DFT results

r2SCAN meta-GGA predicts that SrLi₂O₂ [P3̄m1] has an average volume per atom of 12 Å³/atom.
r2SCAN meta-GGA gives MnBa₂H₇ [Imm2] an average volume per atom of 13 Å³/atom.
DFT (PBE) predicts that CoLaSi [P4/nmm] (spin-paired calculation) has an average volume per atom of 20 Å³/atom.
DFT (PBE) gives Ga₂Ni₄Sc [P4₂/mnm] an average volume per atom of 14 Å³/atom.
r2SCAN meta-GGA predicts that Hg2Zr5N4 [R-3m] has an average volume per atom of 15 Å³/atom.
r²SCAN+rVV10 gives elpasolite YNaCs₂Br₆ an average volume per atom of 35 Å³/atom. As measured, it has a volume of 36.12 Å³/atom (diffraction).
r2SCAN meta-GGA predicts that 1T-Sc2CCl2 [P-3m1] has an average volume per atom of 19 Å³/atom.
r2SCAN meta-GGA predicts that K2Pt7 [R-3m] has an average volume per atom of 19 Å³/atom.
r2SCAN meta-GGA gives AlZr₃N [Cmcm] an average volume per atom of 17 Å³/atom.
r2SCAN meta-GGA predicts that Ga₂Ca₃N₄ [C2/c] has an average volume per atom of 14 Å³/atom.
r2SCAN meta-GGA predicts that Zr₄YSi₃ [Amm2] (spin-paired calculation) has an average volume per atom of 20 Å³/atom.
r2SCAN meta-GGA predicts that LaOs2RhB2 [Cmmm] has an average volume per atom of 14 Å³/atom.